First-principles data

MgZn₃O₄ (Cmmm), -1.2% [100] uniaxial strain
functional: HSE06 hybrid DFT
calculated minimum direct band gap: 3.198 eV
expt.: MgZn3O4 (alloy, P63mc): band gap 3.83 eV (film, optical absorption)

Mg₂Pd₃Zn (P4/mmm)
functional: HSE12
remark: without LO-TO splitting
highest-frequency Γ mode without LO–TO splitting: 296 1/cm

CdGeAsSb (Cc), -1% biaxial strain parallel to (100)
functional: r2SCAN meta-GGA
remark: without LO-TO splitting
highest-frequency Γ mode without LO–TO splitting: 258 1/cm

Cu₂CdSnTeS₃ (Cm)
functional: PET-OMat-S (machine-learned potential)
bulk modulus: 56 GPa